Benchmark for L12 Fe3Pd

Volume: calculated: DFT (LDA) 11.85 Å³/atom; DFT (r2SCAN) 13.03 Å³/atom; DFT-PBEsol 12.35 Å³/atom; BLYP 13.64 Å³/atom; PET-OMat-S (machine-learned potential) 12.93 Å³/atom; MACE-MPA-0 (machine-learned potential) 12.99 Å³/atom; DFT-PBE 12.97 Å³/atom; r2SCAN+rVV10 12.88 Å³/atom; vdW-DF-cx 12.4 Å³/atom; SevenNet-l3i5 (machine-learned potential) 13.03 Å³/atom; SevenNet-0 (machine-learned potential) 13 Å³/atom; revPBE 13.25 Å³/atom; MEAM (force field) 12.75 Å³/atom; EAM (force field) 12.68 Å³/atom | measured: 13.91 Å³/atom (diffraction)
Lattice constant a: calculated: DFT-PBE 3.729 Å; DFT-PBEsol 3.669 Å | measured: 3.818 Å (diffraction)